Experimentally, unstrained ZrGeO4 (I41/a) has a volume of 10.41 Å³/atom (diffraction). With AM05, we obtain for ZrGeO4 (space group Cmmm) (+1.6% (010) biaxial strain) a volume of 11.4 Å³ per atom. Experiment gives TaO2F (Pm-3m) an optical gap of 4.1 eV (powder, diffuse reflectance). With HISS, we obtain for TaO2F (space group Imma) a calculated band gap Eg of 4.95 eV.